First-principles data

DFT (LDA) predicts that ordered Mg0.5Zn0.5Te (R3m) has an average volume per atom of 29.5 Å^3/atom.
PET-MAD-S 1.6 (machine-learned potential) predicts that hexagonal La2O3 (P-3m1) has an average volume per atom of 16.3 Å^3/atom. As measured, La2O3 (Ia-3) has a volume of 18.62 Å³/atom (diffraction).
optB88-vdW gives cubic perovskite CsHgF3 (Pm-3m) an average volume per atom of 20.0 Å^3/atom. Experimentally, it has a volume of 19.09 Å³/atom (diffraction).
DFT-PBE predicts that rock-salt LaTe has an average volume per atom of 34.1 Å^3/atom. When it is measured, the volume is 33.22 Å³/atom (diffraction).